First-principles data

PBEsol run on MnWO4 (space group P2/c), +4.5% biaxial strain in the (100) plane finished: magnetic moment = 0.83 μB per atom
PBE run on orthorhombic BaBiMnPb (space group Imm2), under uniaxial strain of +2.4% in the [001] direction finished: magnetic moment = 0.01 μB per atom
PBEsol run on tetragonal O₆Pb₂TaTi (space group P4/mmm) (remark: doubtful) finished: magnetic moment = 0.00 μB per atom
LDA run on orthorhombic AgCuNi₂Pd₂ (space group Amm2) (remark: doubtful) finished: magnetic moment = 0.24 μB per atom
PBE+U run on monoclinic Cs₂Ni₂O₃ (space group P2₁/c) finished: magnetic moment = 0.00 μB per atom
PBE+U run on monoclinic Cr₄Cs₂O₇ (space group Cm) finished: magnetic moment = 0.92 μB per atom
PBE run on orthorhombic Co₂Fe₂Mn (space group Fmmm), (001) in-plane biaxial strain of -3% finished: magnetic moment = 1.73 μB per atom
PBE run on tetragonal FePd₃ (space group P4/mmm) (remark: not the ground state) finished: magnetic moment = 0.00 μB per atom; vs lab value: FePd3 (Cu3Au type (L1_2), Pm-3m): saturation moment per atom 0.975 μB
HSE06 run on thortveitite-type manganese(II) pyrophosphate, (100) in-plane biaxial strain of +0.5% finished: magnetic moment = 0.91 μB per atom
r2SCAN run on tetragonal MoO₆V₂ (space group P4₂/mnm) finished: magnetic moment = 0.22 μB per atom
r²SCAN+rVV10 run on rhombohedral CoCs₂F₆Na (space group R3̄m) finished: magnetic moment = 0.40 μB per atom
LDA (VWN) run on MoNi2Sn (space group Fm-3m), +1.5% biaxial strain in the (001) plane, other dimensions held finished: magnetic moment = 0.18 μB per atom
PBE run on FePd (space group R-3m), spins ferromagnetic finished: magnetic moment = 1.60 μB per atom; vs lab value: FePd (disordered fcc, Fm-3m): saturation moment per atom 1.5 μB (298 K, atomically disordered)
PBE run on L10 CoPt (space group P4/mmm), spins alternating (110) planes finished: magnetic moment = 0.00 μB per atom; vs lab value: CoPt (P4/mmm): net moment 1.2 μB/atom
LDA run on hexagonal ReSe₈W₃ (space group P6̄m2), under uniaxial strain of +0.8% in the [112̄0] direction finished: magnetic moment = 0.00 μB per atom
PBE run on monoclinic NbO₈TaV₂ (space group Pm), ferromagnetic order finished: magnetic moment = 0.28 μB per atom